Calculated properties

the ordered Rb₀.₄Na₀.₆Br (010) surface (space group #12) (4.5 Å thick layer) was studied in HSE12s, where its calculated smallest direct gap equals 5.267 eV.

Within DFT-PBEsol, the NbAlSc₂O₇ (010) surface (space group #8) (4.4 Å thick layer) is found to have a calculated smallest direct gap of 3.423 eV.

Within DFT-HSE06, the CuMgP (112̄0) surface (space group #186) (7.9 Å thick layer) is found to have a calculated smallest direct gap of 1.721 eV.

Within DFT-HSE06, the Y₃C₂ (112̄0) surface (space group #164) (7.2 Å thick layer) is found to have a calculated smallest direct gap of 0.469 eV.

Within DFT-HSE06, the ordered K₀.₂Na₀.₈I (110) surface (space group #139) (9.8 Å thick layer) is found to have a calculated smallest direct gap of 4.702 eV.

the ordered BeSn₀.₅Ge₀.₅P₂ (100) surface (space group #82) (10.5 Å thick layer) was studied in DFT-HSE06 (remark: doubtful: the cells may differ in a second way, such as a distortion that only some of them made, so their differences needn't come from the stated change), where its calculated smallest direct gap equals 1.505 eV.

Within DFT (LDA), tetragonal BiOCl (space group P4/nmm) is found to have a calculated smallest direct gap of 2.835 eV. Experimentally, it has a smallest direct gap of 3.5 eV (298 K, optical absorption).

BaWO4 (space group P21/m) was studied in DFT-r2SCAN, where its calculated smallest direct gap equals 2.857 eV.

Within DFT-PBEsol, the ordered In₀.₈Ga₀.₂As (112̄0) surface (space group #160) (6.4 Å thick layer) is found to have a calculated smallest direct gap of 0.675 eV. In the lab, In0.8Ga0.2As (alloy, zinc blende, F-43m) shows a band gap of 0.55 eV (film, 77 K, photoluminescence).

the B₅PAs₃Sb (112̄0) surface (space group #160) (3.4 Å thick layer) was studied in DFT-HSE06, where its calculated smallest direct gap equals 2.151 eV.

orthorhombic silicon diarsenide was studied in HSE06+D3, where its calculated smallest direct gap equals 1.755 eV.

the NaCl-type barium polonide (110) surface (12.5 Å thick layer) was studied in SCAN+rVV10, where its calculated smallest direct gap equals 1.357 eV.